Simulation summary

tetragonal BiOCl was studied in vdW-DF2 (remark: without LO-TO splitting), where its ω_max(Γ) equals 437 1/cm.
chalcostibite CuSbS2 in Pnma, orthorhombic was studied in r²SCANh (remark: without LO-TO splitting), where its ω_max(Γ) equals 350 1/cm. Experiment gives CuSbS2 (orthorhombic chalcostibite, Pnma) a highest zone-centre phonon of 332 cm⁻¹ (film, Raman spectroscopy).